At the HSE level, the (010) surface of SnGe3Te4 in Cm (6.3 Å film) shows a CBM depth below vacuum of 4.20 eV.

According to DFT-LDA, 2H-gallium(III) antimonide(112̄0) (8.5 Å thick film) has a ⟨d_NN⟩ of 2.596 Å, a film thickness measured between the outermost atomic centers of 6.866 Å and a closest atom–atom distance of 2.579 Å.

At the PBE+D3(BJ) level, a sheet of SnSSe in P2₁/m, No. 11 (2-layer stack) shows a computed minimum direct band gap of 0.907 eV.

According to rev-vdW-DF2, a neutral molybdenum-on-selenium antisite defect (Mo(Se)) in TaMoS₃Se in P3m1, No. 156 (vs. pure elements, 24 atoms/cell) has a formation enthalpy of 3.99 eV.

At the GGA-PBE level, IrCoSi₂ in Pmc2₁, No. 26 shows a N(E) within ~0.2 eV of E_F of 0.337 states/eV per atom.

According to r²SCAN, Ge₃Si₅C₅Sn₃ in Pm, No. 6 has a N(E) within ~0.4 eV of E_F of 0.118 states/eV per atom.

At the GGA-PBE level, cubic aluminium antimonide(1 1 0) (10.9 Å thick film) shows an IP of 4.67 eV. Experiment gives the (110) surface of AlSb (F-43m) an ionisation energy of 5.22 eV ((110) face).

At the GGA-PBEsol level, B2 PdIn shows a unit-cell edge length a of 3.244 Å, a crystal density of 10.76 g/cc, a ⟨d_NN⟩ of 2.809 Å and a closest atom–atom distance of 2.809 Å. Experiment gives PdIn (Pm-3m) a = 3.243 Å.

According to HSE06@PBE, 2H-gallium monoarsenide has a computed VBM–CBM gap of 1.12 eV. As measured, GaAs (cubic, F-43m) has a band gap of 1.4 eV (298 K).

According to PET-OMat-S (machine-learned potential), a neutral tellurium-on-selenium antisite defect (Te(Se)) (site 1 of 2) in Ga₄TeSe₂S in P3m1, No. 156 (vs. pure elements, 32 atoms/cell) (remark: doubtful: it includes the strain energy of another functional's geometry) has a formation enthalpy of 0.65 eV.

At the DFT-LDA level, the (11-20) surface of ScCu2GaO4 in P-3m1 (7.7 Å film) shows an IP of 4.75 eV.

At the DFT-LDA level, a sheet of HfZrS₂Se₂ in Cm, No. 8 (2-layer stack) shows an IP of 6.02 eV.

According to GGA-PBEsol, TiGeSi in C2/c, No. 15 has a unit-cell edge length a of 4.872 Å, a b-axis lattice constant of 8.362 Å, a cell length c of 4.947 Å, a crystal density of 5.619 g/cc, a ⟨d_NN⟩ of 2.563 Å and a lattice angle β of the conventional cell of 119.4 °.

According to GGA-PBEsol, GaInO3 in R3c has a ΔH_f of -1.79 eV atom⁻¹.

At the r²SCAN level, scandium at the zirconium position (Sc(Zr)) (site 1 of 2) in a sheet of HfZr₂TaS₈ (1-in-4 replacement) shows a N(E) within ~0.4 eV of E_F of 0.196 states/eV per atom.

At the revTPSS level, selenium at the sulfur position (Se(S)) in sulvanite-type copper tantalum sulfide in P4̄3m, No. 215 (1-in-16 replacement) (remark: doubtful: it includes the strain energy of another functional's geometry) shows a ΔE_sub of 0.18 eV.

At the PBE+D3(BJ) level, a sheet of BiAsSeTe₂ in R3m, No. 160 (1-layer-thick film) shows a cleaving energy of 0.47 J/m².

At the GGA-PBE level, carbon at the arsenic position (C(As)) (site 1 of 4) in GaAl₅As₆ in Pmm2, No. 25 (1-in-12 replacement) shows a ΔE_sub of 2.26 eV.

According to PBEsol+D3(BJ), a sheet of In₈Te₂Se₅S in Pm, No. 6 (1-layer-thick film) has a computed minimum direct band gap of 1.575 eV.

At the BLYP level, TaVTi₂O₈ in Immm, No. 71 shows a ΔH_f of -3.13 eV atom⁻¹.

According to PW91, CoCuSi₂(1 0 0) in Pmn2₁, No. 31 (12.0 Å thick film) has a N(E) within ~0.2 eV of E_F of 0.478 states/eV per atom.

At the GGA-PBE level, InPb(112̄0) in R3̄m, No. 166 (14.0 Å thick film) shows an E_surf of 0.34 J/m².

At the GGA-PBE level, η-AuSn₄(1 1 0) in Ccce, No. 68 (11.6 Å thick film) shows an E_surf of 0.41 J/m².

According to rVV10, a neutral missing tellurium atom (V(Te)) (next to 3 Sb) in ScGe₂SbTe₅ in P3m1, No. 156 (vs. pure elements, 36 atoms/cell) (remark: doubtful) has a formation enthalpy of 1.71 eV.